Simulation summary

compound & symmetry & case & lab value & functional & remark & computed VBM–CBM gap [eV] \\
\hline
ordered W0.6Mo0.4 & #69 & -1.5% [001] uniaxial strain & - & LDA & - & 0.0 \\
TaCu3 & #59 & - & - & PBEsol & - & 0.0 \\
Sn & Pm-3m & - & Sn (Fd-3m): band gap = 0 eV (at an unstated temperature) & rev-vdW-DF2 & - & 0.0 \\
Ag3CuSn2 & #38 & - & - & r2SCAN & - & 0.0 \\
HfOBr2 & #160 & pressurized to 0.5 GPa & - & HSE06+D3 & - & 3.5 \\
Pd2TeSe6 & #162 & - & - & PBEsol & - & 0.0 \\
Mg2AsN3 & #36 & [100]–[001] shear strain: +1.12% & - & DD-r2SCANH & - & 4.9 \\
Sr2LuInTe4 & P2/m & - & - & HSE12s & - & 0.3 \\
NaAlSiO4 & #5 & - & - & HSE06 & - & 5.9 \\
LiH3NBr & #4 & - & - & DD-RSH-CAM & - & 7.8 \\
CoPd3Ni4 & I4/mmm & - & - & rVV10 & - & 0.0 \\
BaAgN & #15 & ε = +2.4% along [010], all other strain components zero & - & PBE0 & - & 1.9 \\
ordered Sc2Se1.5Te1.5 & #166 & ε_biax = -0.75% in the (0001) plane & - & rev-vdW-DF2 & doubtful: the gap is so narrow that the bands may be crossed or inverted & 0.1 \\
ordered Al0.5Ga0.5TaO4 & #8 & - & - & TASK & - & 5.1 \\
MnFe & #65 & ε_biax = +1.2% in the (010) plane & - & PBEsol & doubtful & 0.0 \\
V2InO6 & C2/m & +1.5% biaxial strain in the (001) plane & - & PBEsol+DMFT & - & 0.0 \\
Pd9AuSn2 & #164 & - & - & HSE12s & - & 0.0 \\
TlH2N & P21/m & +0.5% biaxial strain in the (001) plane & - & HSE06 & - & 1.4 \\
Sn2VSe4Te2 & P3m1 & - & - & LDA & - & 0.0 \\
K2Se5 & #12 & pressurized to 4 GPa & - & LDA & - & 0.4 \\
PSnF7 & P-1 & - & - & r2SCAN+rVV10+SOC & - & 5.4 \\
Zn4P6N12S & #217 & - & - & B3LYP & - & 6.1 \\
C18H16N2O4 & P-1 & at 4.5 GPa & - & HSE06+D3(BJ) & - & 3.1 \\
C2H4S2 & Pna21 & - & - & B3LYP & - & 3.5 \\